- PtGe (platinum germanide) (P4/nmm): GGA-PBEsol mass per unit volume 14.13 g/cm3, mean NN distance 2.537 Å, lattice parameter a 3.517 Å, c-axis length 5.085 Å, average Pt-site bond length (13 nearest neighbors) 2.940 Å
- Na$_{3}$Ag$_{2}$AuF$_{6}$ (sodium silver gold fluoride) (C2/m), -1.6% (001) biaxial strain: r²SCAN volume per atom 14.6 Å3/atom
- AlP (P42/mnm), -1.5% uniaxial strain along [001]: GW (G0W0 from r2SCAN) calculated smallest direct gap 3.151 eV; vs experimental value: unstrained AlP (F-43m): smallest direct gap 3.6 eV (298 K, at zone centre)
- La$_{4}$Al$_{2}$O (lanthanum aluminum oxide) (I4/mmm): SevenNet-0 (machine-learned potential) volume per atom 28.9 Å3/atom
- wurtzite BP, +1.6% uniaxial deformation along [0001]: HSE calculated smallest direct gap 3.764 eV; vs experimental value: BP (F-43m): smallest direct gap 4.25 eV (film, photo- and electroreflectance)
- ordered Sr$_{0.5}$Ba$_{0.5}$O$_{2}$ (C2), same cell size and shape as SrCaO$_{4}$: DD-r2SCANH calculated smallest direct gap 5.669 eV
- CdHgIn$_{2}$F$_{10}$ (cadmium mercury indium fluoride) (P$\bar{1}$): GGA-PBEsol lowest zone-centre optic mode frequency (negative when imaginary) 47.41 cm^-1, average high-frequency dielectric constant 2.611, isotropically averaged refractive index n(λ → ∞) 1.616
- Mg3Hf2TiIr3Ga3 (Imm2), +2.4% biaxial strain in the (001) plane: GGA-PBEsol (remark: doubtful) average high-frequency dielectric constant 20.50, isotropically averaged refractive index n(λ → ∞) 4.528